First-principles data

Task: estimate the DFT (PBEsol) result for chalcopyrite MgSiN2 in I-42d.
Answer: min. optical phonon freq. at Γ (imag. as negative) 292.1 cm⁻¹, average high-frequency dielectric constant 4.482, directionally averaged long-wavelength refractive index 2.117 and optical anisotropy Δn (ne − no) 0.077

Q: What does DFT (PBEsol) give for Al₂MnAg in P4/mmm?
A: The magnetic moment is 0.50 Bohr magnetons per atom.

Q: What does DFT (r2SCAN) give for a sheet of TiSn2S4Se2?
A: The reciprocal of the direction-averaged inverse hole effective mass is 0.330 m_0.

Task: estimate the PBE+D3(BJ) result for HfVPtSe₆ in P3m1 (ε_biax = +2% in the (11-20) plane).
Answer: lattice constant a 3.690 Å, c-axis lattice parameter 17.06 Å, volumetric mass density 7.525 g/cc, nearest-neighbor distance averaged over all atoms 2.566 Å, d_min(V–first shell) 2.532 Å and distance from V to its farthest first-shell neighbor 2.575 Å

Task: estimate the DFT (PBEsol) result for W.
Answer: cell volume per atom 15.7 Å3/atom
When it is measured, the volume is 15.85 Å³/atom (298 K, diffraction).

Task: estimate the rev-vdW-DF2 result for MoSSe in P6₃mc.
Answer: cell volume per atom 19.5 Å3/atom

Task: estimate the MACE-MPA-0 (machine-learned potential) result for cubic perovskite LaAlO₃ (ε_biax = -1.2% in the (111) plane).
Answer: cell volume per atom 10.9 Å3/atom
As measured, unstrained LaAlO3 (Pm-3m) has a volume of 11.08 Å³/atom (diffraction).

Q: What does PET-MAD-S 1.6 (machine-learned potential) give for B₃P₂Sb in Imm2?
A: The shear modulus (VRH average) is 126.4 GPa, the modulus of elasticity (Hill average) is 295.2 GPa, the ν_VRH is 0.168, the hardness (Vickers, empirical estimate) is 19.09 GPa, the speed of sound (longitudinal, polycrystalline) is 8.453 km s⁻¹ and the S-wave velocity of the polycrystalline material is 5.341 km s⁻¹.

Task: estimate the DFT (PBEsol) result for WS₂ in P4₂/mnm (in the SnS₂ lattice).
Answer: nearest-neighbor distance averaged over all atoms 2.514 Å and mean distance between the tungsten site and the 6 closest atoms 2.555 Å

Q: What does GW (G0W0@PBE) give for HgMg3S2Se2 in P3m1 (-3% biaxial strain in the (11-20) plane, other dimensions held)?
A: The calculated Eg (direct) is 2.056 eV.

Q: What does rev-vdW-DF2 give for GeF₂ in P2₁2₁2₁?
A: The lattice constant a is 4.566 Å, the b-axis length is 5.192 Å, the c-axis lattice parameter is 7.956 Å, the volumetric mass density is 3.896 g/cc, the nearest-neighbor distance averaged over all atoms is 1.908 Å and the d_min(F–first shell) is 1.901 Å.
Experimentally, GeF2 (P212121) has a = 4.682, b = 5.158, c = 8.312 Å (diffraction, on the paper's own axes) and a density of 3.64 g/cm³ (orthorhombic, 298 K).

Task: estimate the PET-OMat-S (machine-learned potential) result for a sheet of TiSnS₂Se₂ (remark: without LO-TO splitting).
Answer: highest Γ-point phonon frequency 334 cm⁻¹

Q: What does HSE06@PBE give for a sheet of Sn₃PbO₄?
A: The calculated Eg (direct) is 3.776 eV.

Task: estimate the DFT (PBE) result for rhombohedral BaTiO₃ ((0001) in-plane biaxial strain of +2.4%, no out-of-plane cell relaxation) (remark: without LO-TO splitting).
Answer: highest Γ-point phonon frequency 538 cm⁻¹
When unstrained BaTiO3 (R3m) is measured, the highest zone-centre phonon is 522 cm⁻¹ (single crystal, Raman scattering).

Q: What does DFT (PBEsol) give for ScAl₅N₆ in R3?
A: The elastic constant C33 is 247.1 GPa, the elastic constant C44 is 106.0 GPa, the ν_VRH is 0.282, the speed of sound (longitudinal, polycrystalline) is 9.703 km s⁻¹, the S-wave velocity of the polycrystalline material is 5.344 km s⁻¹ and the θD^el is 797.7 K.

Q: What does PET-OMat-S (machine-learned potential) give for NbFeCo₃Cu₃ in P-4m2 (uniaxial strain ∥ [001]: -3.6%, transverse dimensions constant)?
A: The E_strain is 11.66 meV/atom and the σ (uniaxial, tension positive) is -8.910 GPa.

Task: estimate the DFT (PBEsol) result for MoNi₂Sn in Fm-3m.
Answer: enthalpy of formation 0.06 eV/atom

Task: estimate the DFT (PBEsol) result for Sb₂O₅ in P2₁/c (ε_biax = +1.6% in the (100) plane) (remark: doubtful: this method may have relaxed the cell to another structure than the given one).
Answer: electron effective mass m* 0.19 m_0

Task: estimate the DFT (PBE) result for CdZnSn2O6 in R3.
Answer: electron effective mass m* 0.17 m_0

Q: What does DFT (LDA) give for Y₂ScInN₄ in Cm (uniaxial strain ∥ [100]: -2.25%)?
A: The reciprocal of the direction-averaged inverse hole effective mass is 0.592 m_0.

Q: What does DFT (PBE) give for HfTi3N4 in C2/m (+1.5% biaxial strain in the (001) plane)?
A: The cell volume per atom is 10.4 Å3/atom.

Task: estimate the PET-MAD-S 1.6 (machine-learned potential) result for Te₂MoS₉ in Cmmm.
Answer: min. optical phonon freq. at Γ (imag. as negative) -288.5 cm⁻¹

Q: What does SevenNet-0 (machine-learned potential) give for Ir₄GeSi₃ in Pmc2₁?
A: The enthalpy of formation is -0.62 eV/atom.

Task: estimate the DFT (r2SCAN) result for Ruddlesden-Popper K₃Mn₂F₇.
Answer: magnetic moment 0.00 Bohr magnetons per atom

Q: What does PET-OMat-S (machine-learned potential) give for CdSnO₂Se in P4/mmm (remark: without LO-TO splitting)?
A: The highest Γ-point phonon frequency is 711 cm⁻¹.

Task: estimate the MACE-MPA-0 (machine-learned potential) result for Zn₂HfSnO₆ in R3 (ε_biax = +1.6% in the (11-20) plane).
Answer: E_strain 4.641 meV/atom and average in-plane normal stress (+ tensile, − compressive) 3.906 GPa

Task: estimate the EAM (force field) result for Cu₂Co₃Ni₃ in P-4m2.
Answer: bulk modulus B0 167 GPa

Q: What does SevenNet-0 (machine-learned potential) give for rock-salt InN in Fm-3m (-0.75% biaxial strain in the (001) plane)?
A: The cell volume per atom is 13.0 Å3/atom.
Experimentally, unstrained InN (P63mc) has a volume of 15.39 Å³/atom (diffraction).

Task: estimate the DFT (r2SCAN) result for CdTe (ε_biax = -1.5% in the (001) plane).
Answer: volumetric mass density 5.712 g/cc, nearest-neighbor distance averaged over all atoms 2.831 Å, d_min(Te–first shell) 2.831 Å, distance from Te to its farthest first-shell neighbor 2.831 Å and strain perpendicular to the (001) plane 1.979 %
Measurements on unstrained CdTe (cubic, F-43m) find a density of 5.87 g/cm³ (300 K).

Q: What does PET-OMat-S (machine-learned potential) give for ZrTaC₂ in P4/mmm?
A: The enthalpy of formation is -0.80 eV/atom.

Q: What does DFT (r2SCAN) give for Ge3P4 in P31c?
A: The cell volume per atom is 22.0 Å3/atom.

Task: estimate the TASK result for Hg₂BeSTe₂ in Imm2.
Answer: electron effective mass m* 0.09 m_0